Compound	Space group	Case	Functional	Remark	Result	measured
rock-salt MgSe	Fm-3m	-	DFT (PBEsol)	without LO-TO splitting	highest zone-center phonon frequency 190 cm-1	-
NbLi2SbO6	R3	-	HSE06@PBE	-	calculated smallest direct gap 5.023 eV	-
PbGe2SiO8	C2	-	MACE-MPA-0 (machine-learned potential)	-	bulk modulus 15 GPa	-
Ba2ScNbO6	Pmm2	+2.4% biaxial strain in the (010) plane	DFT (PBE)	doubtful	hole mass (harmonic mean over directions) 1.696 m_e	-
Mn2Ba3O8	R-3m	+1.5% uniaxial strain parallel to [0001]	SevenNet-l3i5 (machine-learned potential)	-	volume 16.4 Å³/atom	unstrained Mn2Ba3O8 (R-3m): volume 15.53 Å³/atom (295 K, diffraction)
CsKCdSe2	P-4m2	-	DFT-LDA	-	elastic constant C13 23.33 GPa; elastic constant C33 57.29 GPa; elastic constant C44 6.35 GPa; Poisson's ratio (Hill average) 0.362; longitudinal speed of sound in a polycrystal 3.084 km/s; transverse speed of sound in a polycrystal 1.434 km/s	-
ordered ReSe1.5Te0.5	-	two-dimensional (2D) nanosheet	DFT (PBE)	-	mean distance to the nearest neighbour 2.553 Å; height between the outermost atoms 3.688 Å; lattice constant a 3.218 Å; lattice constant b 6.053 Å; mean distance from the Re site to its 6 nearest neighbours 2.599 Å	-
Sn2HfSr3O9	P4/mmm	-	LAK	doubtful: it includes the strain energy of another functional's geometry	formation energy -2.95 eV/atom	-
Ag2BaSe2	I4/mmm	(001) biaxial strain, ε = +2%	DFT (PBE)	-	lowest optical phonon at the zone centre (negative if imaginary) 44.80 cm⁻¹	-
KNa2AgO2	I4mm	-	DFT (PBEsol)	-	lowest optical phonon at the zone centre (negative if imaginary) 85.02 cm⁻¹	-
Zr2PbBaO6	Amm2	(001) biaxial strain, ε = +4.5%	PBE0@PBE	-	calculated band gap 5.40 eV	-
In2BP2As	Imm2	-	SCAN	-	mean electron effective mass 0.31 m_e	-